Simulation summary

Crystal & Symmetry & System & Method & Result & observed \\
\hline
brannerite-type V$_2$MnO$_6$ & - & biaxial ε$_∥$ = -3%, (010) plane & DFT (PBEsol) & unit-cell parameter a 8.989 Å; cell length b 3.565 Å; unit-cell edge length c 6.362 Å; ρ 4.498 g/cm³; mean nearest-neighbour distance 1.759 Å; distance from manganese to the closest atom in its first coordination shell 1.923 Å & V2MnO6 (C2/m): a = 9.301, b = 3.532, c = 6.752 Å (powder XRD, on the paper's own axes) \\
Co2InSb & P21 & -1.5% uniaxial strain along [001] & r2SCAN meta-GGA & unit-cell parameter a 4.989 Å; cell length b 4.974 Å; unit-cell edge length c 4.942 Å; ρ 9.614 g/cm³; mean nearest-neighbour distance 2.528 Å; distance from cobalt to the closest atom in its first coordination shell 2.500 Å & - \\
Cd7S3Se2Te2 & Imm2 & - & DFT (PBE) & unit-cell parameter a 4.390 Å; cell length b 30.82 Å; unit-cell edge length c 6.178 Å; ρ 5.149 g/cm³; mean nearest-neighbour distance 2.641 Å & - \\
CsCl-type TlBr & Pm$\bar{3}$m, no. 221 & - & DFT (PBEsol) & unit-cell parameter a 3.908 Å; ρ 7.908 g/cm³; mean nearest-neighbour distance 3.385 Å & a = 3.97 Å (cubic), density = 7.5 g/cm³ (cubic) \\
ordered InSb$_{0.6}$As$_{0.4}$ & I$\bar{4}$m2, no. 119 & biaxial ε$_∥$ = -2.25%, (001) plane & DFT (PBE) & unit-cell parameter a 4.481 Å; unit-cell edge length c 32.83 Å; ρ 5.487 g/cm³; mean nearest-neighbour distance 2.754 Å; distance from antimony to the closest atom in its first coordination shell 2.828 Å; distance from antimony to the furthest atom in its first coordination sphere 2.830 Å & - \\
SnSSe & C2, no. 5 & I212121-ordered & r2SCAN meta-GGA & unit-cell parameter a 8.511 Å; cell length b 10.18 Å; unit-cell edge length c 5.929 Å; ρ 4.137 g/cm³; mean nearest-neighbour distance 2.459 Å & - \\
PbSnSSe & R3m & +0.8% biaxial strain in the (0001) plane & DFT (PBEsol) & unit-cell parameter a 4.221 Å; unit-cell edge length c 20.33 Å; ρ 6.939 g/cm³; mean nearest-neighbour distance 2.932 Å; distance from selenium to the closest atom in its first coordination shell 2.977 Å; distance from selenium to the furthest atom in its first coordination sphere 3.041 Å & - \\
SrZrPt2Bi2 & R3m & +0.75% biaxial strain in the (0001) plane & DFT (PBEsol) & unit-cell parameter a 4.706 Å; unit-cell edge length c 23.77 Å; ρ 10.79 g/cm³; mean nearest-neighbour distance 2.775 Å; distance from strontium to the closest atom in its first coordination shell 3.056 Å; distance from strontium to the furthest atom in its first coordination sphere 3.408 Å & - \\
Sn$_2$Ni$_3$Ag$_2$ & C2/m, no. 12 & biaxial ε$_∥$ = -3.6%, (001) plane & DFT (PBEsol) & unit-cell parameter a 11.30 Å; cell length b 3.847 Å; unit-cell edge length c 5.612 Å; ρ 9.182 g/cm³; mean nearest-neighbour distance 2.525 Å; distance from nickel to the closest atom in its first coordination shell 2.492 Å & - \\
NiFeSbI & P3m1, no. 156 & - & DFT (PBEsol) & unit-cell parameter a 3.930 Å; unit-cell edge length c 5.311 Å; ρ 8.489 g/cm³; mean nearest-neighbour distance 2.567 Å & - \\
fcc Ca & - & under 2 GPa & DFT (PBE) & unit-cell parameter a 5.349 Å; ρ 1.739 g/cm³; mean nearest-neighbour distance 3.783 Å; distance from calcium to the closest atom in its first coordination shell 3.783 Å; distance from calcium to the furthest atom in its first coordination sphere 3.783 Å; volume strain ε$_V$ -9.317 % & Ca (ccp, Fm-3m) at ambient pressure: a = 5.589 Å (298 K); Ca (fc cubic, Fm-3m) at ambient pressure: density = 1.55 g/cm³ (293 K) \\
Ti3O & P312 & - & DFT (PBEsol) & unit-cell parameter a 5.097 Å; unit-cell edge length c 14.09 Å; ρ 5.014 g/cm³; mean nearest-neighbour distance 2.089 Å; distance from titanium to the closest atom in its first coordination shell 2.088 Å; distance from titanium to the furthest atom in its first coordination sphere 2.094 Å & a = 5.142, c = 14.308 Å (cell quoted from ICSD entry 36055) \\
AlLuO$_3$ & C2/m, no. 12 & under 2 GPa & DFT (PBE) & unit-cell parameter a 11.27 Å; cell length b 3.125 Å; unit-cell edge length c 6.769 Å; ρ 7.191 g/cm³; mean nearest-neighbour distance 1.958 Å; distance from oxygen to the closest atom in its first coordination shell 1.784 Å & AlLuO3 (perovskite, Pnma) at ambient pressure: density = 8.34 g/cm³ (single crystal) \\
ScPb2SbO6 & P4/mmm & at 4 GPa & DFT (PBE) & unit-cell parameter a 5.733 Å; unit-cell edge length c 4.083 Å; ρ 8.378 g/cm³; mean nearest-neighbour distance 2.164 Å & - \\
Eu2SmAl11 & Immm & - & PBE+U & unit-cell parameter a 4.431 Å; cell length b 10.09 Å; unit-cell edge length c 12.92 Å & - \\
PtCrTe$_4$ & P2/m, no. 10 & under 2 GPa & rev-vdW-DF2 & unit-cell parameter a 5.472 Å; cell length b 3.960 Å; unit-cell edge length c 6.805 Å; ρ 8.530 g/cm³; mean nearest-neighbour distance 2.683 Å; distance from chromium to the closest atom in its first coordination shell 2.675 Å & - \\
ordered Sc$_{0.5}$Al$_{0.5}$N & P$\bar{3}$m1, no. 164 & - & DFT (PBEsol) & unit-cell parameter a 3.020 Å; unit-cell edge length c 14.80 Å; ρ 4.260 g/cm³; mean nearest-neighbour distance 2.125 Å & - \\
Fe5CoNi2B8 & Pm & +1% uniaxial strain along [100] & DFT (PBEsol) & unit-cell parameter a 5.289 Å; cell length b 2.970 Å; unit-cell edge length c 7.851 Å; ρ 7.298 g/cm³; mean nearest-neighbour distance 1.947 Å; distance from cobalt to the closest atom in its first coordination shell 2.089 Å & - \\
In2PAs & P-4m2 & +1% biaxial strain in the (001) plane & DFT (PBEsol) & unit-cell parameter a 4.266 Å; unit-cell edge length c 5.903 Å; ρ 5.188 g/cm³; mean nearest-neighbour distance 2.580 Å; distance from indium to the closest atom in its first coordination shell 2.566 Å; distance from indium to the furthest atom in its first coordination sphere 2.622 Å & - \\
VSeTe & P$\bar{6}$m2, no. 187 & biaxial ε$_∥$ = -2.4%, (0001) plane & rev-vdW-DF2 & unit-cell parameter a 3.361 Å; unit-cell edge length c 13.39 Å; ρ 6.527 g/cm³; mean nearest-neighbour distance 2.590 Å; distance from selenium to the closest atom in its first coordination shell 2.503 Å; distance from selenium to the furthest atom in its first coordination sphere 2.503 Å & - \\
Pt$_3$SSe$_3$Te$_2$ & P3m1, no. 156 & biaxial ε$_∥$ = +1%, (0001) plane & PBE+D3(BJ) & unit-cell parameter a 3.882 Å; unit-cell edge length c 14.42 Å; ρ 9.789 g/cm³; mean nearest-neighbour distance 2.567 Å; distance from tellurium to the closest atom in its first coordination shell 2.627 Å; distance from tellurium to the furthest atom in its first coordination sphere 2.638 Å & - \\
AlPO$_4$ & I$\bar{4}$, no. 82 & biaxial ε$_∥$ = +2%, (001) plane & r2SCAN meta-GGA & unit-cell parameter a 5.097 Å; unit-cell edge length c 7.323 Å; ρ 2.129 g/cm³; mean nearest-neighbour distance 1.562 Å; distance from oxygen to the closest atom in its first coordination shell 1.527 Å; distance from oxygen to the furthest atom in its first coordination sphere 1.527 Å & unstrained AlPO4 (I-4): a = 4.85, c = 6.6 Å (diffraction); unstrained AlPO4 (berlinite, P3121): density = 2.62 g/cm³ (calculated from X-ray cell) \\
Al$_2$YScO$_6$ & R32, no. 155 & - & DFT (PBEsol) & unit-cell parameter a 5.191 Å; unit-cell edge length c 12.53 Å; ρ 4.836 g/cm³; mean nearest-neighbour distance 1.931 Å; distance from aluminum to the closest atom in its first coordination shell 1.867 Å; distance from aluminum to the furthest atom in its first coordination sphere 1.906 Å & - \\
In$_3$SbBi$_2$ & Pmm2, no. 25 & biaxial ε$_∥$ = -1%, (001) plane & DFT (PBEsol) & unit-cell parameter a 4.756 Å; cell length b 14.55 Å; unit-cell edge length c 4.947 Å; ρ 8.577 g/cm³; mean nearest-neighbour distance 3.049 Å; distance from antimony to the closest atom in its first coordination shell 3.019 Å & - \\